formula & symmetry & theory & result & measured \\
\hline
orthorhombic CsGeB$_3$O$_7$ & Pna2$_1$ & DFT-PBE & cell length a 9.703 angstrom; b 10.236 angstrom; lattice parameter c 7.084 angstrom & a = 9.542, b = 9.823, c = 7.009 Å (293 K, diffraction, on the paper's own axes) \\
Tl2BiP2S7 & C2/c & OFR2 & cell length a 23.105 angstrom; b 6.674 angstrom; lattice parameter c 18.518 angstrom; β 120.59 ° & - \\
trigonal Zn$_2$CaP$_2$ & P$\bar{3}$m1 & BLYP & cell length a 4.111 angstrom; lattice parameter c 6.984 angstrom & a = 4.038, c = 6.836 Å (diffraction) \\
thenardite-type Cd$_2$SiO$_4$ & - & revPBE+D3 & cell length a 6.049 angstrom; b 9.842 angstrom; lattice parameter c 11.945 angstrom & a = 6.011 Å (single crystal, single-crystal X-ray diffraction, on the paper's own axes) \\
antifluorite Rb$_2$S & - & HSE06+D3 & cell length a 7.591 angstrom & a = 7.65 Å \\
Ni2SiO4 & Fd-3m & DFT (r2SCAN) & cell length a 8.042 angstrom & a = 8.02 Å (spinel, high-pressure phase) \\
cubic Eu & Im$\bar{3}$m & DFT-PBEsol & cell length a 4.238 angstrom & - \\
orthorhombic V$_2$O$_5$ & Pmmn & HSEsol & cell length a 3.524 angstrom; b 11.309 angstrom; lattice parameter c 4.449 angstrom & a = 3.545, b = 11.498, c = 4.345 Å (diffraction, on the paper's own axes) \\
pyrite-type OsTe$_2$ & - & r2SCAN0 & cell length a 6.389 angstrom & a = 6.369 Å (pyrite) \\
triclinic TlSbS$_2$ & - & DFT-PBEsol & cell length a 6.058 angstrom; b 6.280 angstrom; lattice parameter c 11.689 angstrom; α 102.54 °; β 96.73 °; γ 104.95 ° & a = 6.123, b = 6.293, c = 11.838 Å (on the paper's own axes) \\
Li2MoO3(TeO3) & P21/c & DFT-PBE & cell length a 5.415 angstrom; b 13.397 angstrom; lattice parameter c 8.532 angstrom; β 124.63 ° & - \\
monoclinic K$_2$SiO$_3$ & P2$_1$/c & vdW-DF3-opt2 & cell length a 6.251 angstrom; b 12.725 angstrom; lattice parameter c 15.693 angstrom; β 107.38 ° & - \\